Simulation summary

PET-OMAD-S (machine-learned potential) gives Zr2NbN3 (P-3m1) (+2.4% biaxial strain in the (11-20) plane) a V/N of 11.7 A^3/atom.

PBE+D3 predicts that Pb3ZnS4 (R-3m) (at 1 GPa) has a V/N of 23.3 A^3/atom.

SevenNet-0 (machine-learned potential) gives Zn2SiO4 (I-42d) a V/N of 11.8 A^3/atom. Experiment gives Zn2SiO4 (R-3) a volume of 12.52 Å³/atom (diffraction).

MACE-MPA-0 (machine-learned potential) predicts that CdZnSn4O10 (Amm2) (+2% biaxial strain in the (010) plane) has a V/N of 14.4 A^3/atom.